Calculated properties

Cs3BAs2 in C2/c by r2SCAN+rVV10 -> cell volume per atom 39.8 Å³ per atom
ordered Na0.5Li1.5PdH3 in Pmm2 by r2SCAN -> cell volume per atom 10.0 Å³ per atom
Li2Hg3 in P4/mbm by PBEsol -> cell volume per atom 18.9 Å³ per atom
TlAsF6 (thallium hexafluoroarsenate) in R-3 by r2SCAN+rVV10 -> cell volume per atom 14.4 Å³ per atom
Cd5S4Br2 in P-4m2 by HSE06+D3 -> cell volume per atom 26.6 Å³ per atom
PbInI3 in Cmcm by BEEF-vdW -> cell volume per atom 44.8 Å³ per atom
Li2AgCuTe4 in Pnma, non-spin-polarized by r2SCAN+rVV10 -> cell volume per atom 24.7 Å³ per atom
SbBO4 in I-4 by HSE06 -> cell volume per atom 13.4 Å³ per atom
KNbMoO6 in P1 by r2SCAN -> cell volume per atom 15.8 Å³ per atom
CdPo (cadmium polonide) in P4_2/mnm by r2SCAN -> cell volume per atom 40.5 Å³ per atom; vs measured: CdPo (F-43m): volume = 37.01 Å³/atom (diffraction)
RbDy2CuSe4 in Cmcm by r2SCAN -> cell volume per atom 26.2 Å³ per atom; vs measured: volume = 25.94 Å³/atom (diffraction)
Li6BeAlSi in P-6m2 by r2SCAN -> cell volume per atom 14.3 Å³ per atom
CaInAlS4 in I-4 by r2SCAN -> cell volume per atom 23.9 Å³ per atom
Na2Ba2O in Fd-3m by r2SCAN -> cell volume per atom 41.9 Å³ per atom
LuTh2Si6 in P6/mmm by r2SCAN -> cell volume per atom 19.7 Å³ per atom
V3CrP4 in P-6m2 by r2SCAN -> cell volume per atom 13.0 Å³ per atom
TiGeTe4 in Cmc2_1 by r2SCAN+rVV10 -> cell volume per atom 28.3 Å³ per atom
Hg2Zn2(SO4)3 in C2 by r2SCAN+rVV10 -> cell volume per atom 13.0 Å³ per atom
LiMnN in P4/nmm by r2SCAN -> cell volume per atom 10.2 Å³ per atom
CaPd2Al3 in P6/mmm by r2SCAN+rVV10 -> cell volume per atom 17.7 Å³ per atom
HgBF4 in C2/m by HSE06 -> cell volume per atom 15.6 Å³ per atom
PbBi6O4(PO4)4 in P-1 by r2SCAN+rVV10 -> cell volume per atom 13.5 Å³ per atom; vs measured: volume = 13.91 Å³/atom (293 K, diffraction)
Zr2TcAu in P4/mmm by r2SCAN -> cell volume per atom 18.8 Å³ per atom
CaAu2 in I4/mmm by r2SCAN -> cell volume per atom 21.4 Å³ per atom; vs measured: CaAu2 (Imma): volume = 21.88 Å³/atom (diffraction)
ordered LiSn0.5Ge0.5 in I4/mmm by r2SCAN -> cell volume per atom 18.1 Å³ per atom
Rb2Au2Cd in P4/mbm by r2SCAN -> cell volume per atom 30.9 Å³ per atom
RbTl2TaSe4 in I-42m by r2SCAN+rVV10 -> cell volume per atom 31.8 Å³ per atom
AgSnTeI in P3m1 by r2SCAN -> cell volume per atom 34.4 Å³ per atom
YAlC in Cmcm by r2SCAN -> cell volume per atom 16.4 Å³ per atom
Ta3S in P4/nmm by r2SCAN -> cell volume per atom 17.7 Å³ per atom
Hf2Zr2CN3 in R-3m by PBEsol -> cell volume per atom 11.9 Å³ per atom
Y2(CO3)2(SO4) in P2_12_12 by r2SCAN -> cell volume per atom 13.8 Å³ per atom